[LDA] ordered Hg0.5Zn0.5Se in P3m1: formation energy = -0.4 eV/atom
[PBEsol] fcc Ir in Fm-3m: volume = 14 Å³/atom [expt.: volume = 14.15 Å³/atom (diffraction)]